Computed values

At the HSE06 level, BaSrAg2Au2Sn2Se8 (space group P2) (+2% biaxial strain in the (001) plane, other dimensions held) shows a theoretical smallest valence-to-conduction band gap at the same k-point of 1.267 eV, an E(ε) − E(0) of 5.165 meV/atom and a mean biaxial stress (tension positive) of 1.342 GPa.

According to mBEEF, Ge7S6Se (space group R-3, No. 148) has a theoretical smallest valence-to-conduction band gap at the same k-point of 0.398 eV.

At the rev-vdW-DF2 level, TeI4 (tellurium tetraiodide) (space group I4_1/amd, No. 141) (+2.25% strain along the [001] axis, no transverse cell relaxation) shows a theoretical smallest valence-to-conduction band gap at the same k-point of 1.423 eV.

At the B1WC level, AgAuS4SiZn (space group I-4, No. 82) (biaxial ε∥ = +2%, (001) plane) shows a theoretical smallest valence-to-conduction band gap at the same k-point of 1.766 eV.

As measured, AgIn0.5Ga0.5Te2 (alloy, I-42d) has a band gap of 1.14 eV (film, optical absorption). At the HSE06 level, ordered AgIn0.5Ga0.5Te2 (space group I-42m, No. 121) shows a theoretical smallest valence-to-conduction band gap at the same k-point of 0.629 eV and a directionally averaged hole effective mass (harmonic mean) of 0.176 m0.

At the r²SCAN level, a sheet of WMoS3Se (+2% uniaxial strain in its plane, at right angles to a shortest lattice vector, other dimensions held) shows a theoretical smallest valence-to-conduction band gap at the same k-point of 1.608 eV.

According to evGW0@PBEsol, La4Cu4O4SSe3 (space group P4mm) (+1.6% uniaxial strain along [110]) has a theoretical smallest valence-to-conduction band gap at the same k-point of 2.680 eV.

According to HSE06, ordered Mg0.2Zn0.8Se0.8Te0.2 (space group Imm2, No. 44) (biaxial ε∥ = -2.4%, (001) plane) has a theoretical smallest valence-to-conduction band gap at the same k-point of 2.179 eV.

According to DSH, As2CdLaLi (space group P3m1, No. 156) has a theoretical smallest valence-to-conduction band gap at the same k-point of 1.619 eV.

According to HSE06+D3(BJ), BiS2 (bismuth disulfide) (space group C2/m, No. 12) has a theoretical smallest valence-to-conduction band gap at the same k-point of 1.930 eV.

At the GW (G₀W₀@HSE06) level, Ag3F7Ge (space group R3m, No. 160) (+3% strain along the [11-20] axis, no transverse cell relaxation) shows a theoretical smallest valence-to-conduction band gap at the same k-point of 4.087 eV.

According to r²SCAN, ordered Ba0.5Sr0.5Ga2O4 (space group P1, No. 1) has a theoretical smallest valence-to-conduction band gap at the same k-point of 3.669 eV.

At the HSE06 level, Na4O5Te (space group I4, No. 79) (+1% (110) biaxial strain, out-of-plane dimension fixed) shows a theoretical smallest valence-to-conduction band gap at the same k-point of 3.758 eV, an E(ε) − E(0) of 0.856 meV/atom and a mean biaxial stress (tension positive) of 1.036 GPa.

According to WC, LaLuO9Y4 (space group Cm, No. 8) has a theoretical smallest valence-to-conduction band gap at the same k-point of 3.850 eV.

According to HSE12, CdO3Pb2 (space group I4/mmm, No. 139) has a theoretical smallest valence-to-conduction band gap at the same k-point of 2.270 eV and a directionally averaged hole effective mass (harmonic mean) of 0.550 m0.

At the HSE06 level, Ag2HgSSe3Sn (space group Cm, No. 8) shows a theoretical smallest valence-to-conduction band gap at the same k-point of 0.452 eV and a directionally averaged hole effective mass (harmonic mean) of 0.177 m0.

According to LDA, C16H10CdN4O2 (space group P-1, No. 2) has a theoretical smallest valence-to-conduction band gap at the same k-point of 2.505 eV.

According to DSH, C2H6Cl5TaTe (space group Cmc2_1, No. 36) has a theoretical smallest valence-to-conduction band gap at the same k-point of 3.955 eV.

According to revM11, B6CaO12Pb2 (space group R-3, No. 148) (biaxial ε∥ = -2.25%, (0001) plane) has a theoretical smallest valence-to-conduction band gap at the same k-point of 10.69 eV.

At the GW (G₀W₀@PBE) level, CaHf3O9Pb2 (space group Cmmm, No. 65) (under 1.5 GPa pressure) shows a theoretical smallest valence-to-conduction band gap at the same k-point of 3.778 eV.

As measured, SiO2 (P42/mnm) has an optical gap of 8.75 eV (single crystal, 290 K, optical absorption threshold). At the PBEsol level, SiO2 (silica) (space group P2_1/c, No. 14) shows a theoretical smallest valence-to-conduction band gap at the same k-point of 5.678 eV.

At the rSCAN level, Zn6S2Se3Te (space group Pm) shows a theoretical smallest valence-to-conduction band gap at the same k-point of 1.449 eV.

According to DD-r²SCANH, C4H6N4O3S2 (space group P-1, No. 2) has a theoretical smallest valence-to-conduction band gap at the same k-point of 6.206 eV.

At the LC-ωPBE level, O8SiSrTaV (space group P3, No. 143) shows a theoretical smallest valence-to-conduction band gap at the same k-point of 10.21 eV.